Simulation summary

With HSE06 hybrid DFT, we obtain for Zr2Ba3S7 (space group No. 11) a theoretical smallest direct gap of 1.48 eV. In the lab, Zr2Ba3S7 (P42/mnm) shows a band gap of 1.28 eV (single crystal, 295 K, photoluminescence peak).

Calculations on silver aluminum telluride (space group No. 115) with r²SCAN+rVV10 yield a theoretical smallest direct gap of 1.09 eV. When AgAlTe2 (chalcopyrite, I-42d) is measured, the band gap is 2.2 eV.

With HSE06 hybrid DFT, we obtain for CaLaAlSiN4 (space group Pca21) a theoretical smallest direct gap of 3.66 eV, a theoretical band gap with SOC of 3.65 eV, a crystal density of 4.60 g/cc and a ΔE vs. competing phases of 96 meV/atom.

Calculations on Al6C5 (space group No. 12) with r2SCAN meta-GGA yield a theoretical smallest direct gap of 0.80 eV.

Calculations on ZnCaAsN3 (space group No. 9) with HSE06 hybrid DFT yield a theoretical smallest direct gap of 3.77 eV, a theoretical band gap with SOC of 3.62 eV, a crystal density of 4.70 g/cc and a ΔE vs. competing phases of 141 meV/atom.

With HSE06 hybrid DFT, we obtain for TiPtBa2O6 (space group No. 225) a theoretical smallest direct gap of 2.51 eV and a theoretical band gap with SOC of 2.42 eV.

Calculations on Ag2GeSe2S (space group No. 36) with HSE06 hybrid DFT yield a theoretical smallest direct gap of 1.35 eV and a theoretical band gap with SOC of 1.05 eV.

Calculations on Be3Ge2SiAs6 (space group No. 43) with r2SCAN meta-GGA yield a theoretical smallest direct gap of 1.37 eV and a theoretical band gap with SOC of 0.95 eV.

Calculations on WTiO4 (space group No. 65) with r²SCAN+U yield a theoretical smallest direct gap of 0.84 eV.

Calculations on BiSb3Te6 (space group No. 160) with HSE06 hybrid DFT yield a theoretical smallest direct gap of 0.55 eV and a theoretical band gap with SOC of 0.12 eV. Measurements on BiSb3Te6 (alloy, R-3m) find a band gap of 0.17 eV (FTIR absorption edge).

Calculations on ordered Cs0.5Li0.5CaReO5 (space group No. 129) with HSE06 hybrid DFT yield a theoretical smallest direct gap of 3.22 eV.

With HSE06 hybrid DFT, we obtain for Bi2Sr4O (space group No. 14) a theoretical smallest direct gap of 0.97 eV.

With HSE06 hybrid DFT, we obtain for Be4Si3BC3N (space group R3m) a theoretical smallest direct gap of 4.07 eV.

With HSE06 hybrid DFT, we obtain for RbCdAs (space group P63/mmc) a theoretical smallest direct gap of 0.41 eV.

With HSE06 hybrid DFT, we obtain for W4NiS8 (space group No. 160) a theoretical smallest direct gap of 1.91 eV and a theoretical band gap with SOC of 0.71 eV.

With r2SCAN meta-GGA, we obtain for Rh7Ta4Hf2Sb7 (space group No. 1) a theoretical smallest direct gap of 1.46 eV.

With r2SCAN meta-GGA, we obtain for InBiTeO6 (space group No. 149) a theoretical smallest direct gap of 2.70 eV and a theoretical band gap with SOC of 2.06 eV.

Calculations on Tl2Si2O7 (space group C2/m) with HSE06 hybrid DFT yield a theoretical smallest direct gap of 3.18 eV and a theoretical band gap with SOC of 2.59 eV.

Calculations on perovskite TiYO3 (space group No. 62) with HSE06 hybrid DFT yield a theoretical smallest direct gap of 2.16 eV. Experimentally, it has a band gap of 1.0 eV (perovskite, Mott insulator).

With HSE06 hybrid DFT, we obtain for Ge2S3 (space group No. 62) a theoretical smallest direct gap of 1.11 eV and a theoretical band gap with SOC of 0.99 eV.

With HSE06 hybrid DFT, we obtain for ordered Ba0.5Ca0.5Ga2O4 (space group No. 44) a theoretical smallest direct gap of 4.89 eV.

Calculations on K2SeS4 (space group P-4) with HSE06+D3 yield a theoretical smallest direct gap of 3.00 eV, a theoretical band gap with SOC of 2.98 eV, a crystal density of 1.96 g/cc and a ΔE vs. competing phases of 185 meV/atom.

With HSE06 hybrid DFT, we obtain for Na2GaSO4F3 (space group No. 60) a theoretical smallest direct gap of 6.97 eV.

With HSE06 hybrid DFT, we obtain for In2TiO5 (space group Pnma) a theoretical smallest direct gap of 3.71 eV and a theoretical band gap with SOC of 3.69 eV.

Calculations on Al2RbCs2AsSe3 (space group No. 19) with HSE06 hybrid DFT yield a theoretical smallest direct gap of 2.48 eV and a theoretical band gap with SOC of 2.48 eV.

Calculations on Co2KO4 (space group No. 59) with r²SCAN+U yield a theoretical smallest direct gap of 1.38 eV.

Calculations on strontium germanate (space group No. 221) with HSE06 hybrid DFT yield a theoretical smallest direct gap of 2.73 eV. Experiment gives it a smallest direct gap of 3.5 eV (cubic perovskite).

With HSE06 hybrid DFT, we obtain for Lu2TeSIBr (space group P21/m) a theoretical smallest direct gap of 2.48 eV, a crystal density of 5.12 g/cc and a ΔE vs. competing phases of 7 meV/atom.

With HSE06 hybrid DFT, we obtain for Bi6MgO20P4 (space group No. 2) a theoretical smallest direct gap of 4.92 eV, a crystal density of 6.72 g/cc and a ΔE vs. competing phases of 7 meV/atom.

With HSE06 hybrid DFT, we obtain for Na2Al2Si2Te2Se5S (space group P1) a theoretical smallest direct gap of 2.65 eV and a theoretical band gap with SOC of 2.64 eV.

Calculations on Ir5Al6Zn6BiO24 (space group No. 164) with HSE06 hybrid DFT yield a theoretical smallest direct gap of 2.11 eV and a theoretical band gap with SOC of 1.94 eV.

Calculations on Ge4V4Re2O25 (space group No. 2) with r²SCAN+rVV10 yield a theoretical smallest direct gap of 3.90 eV.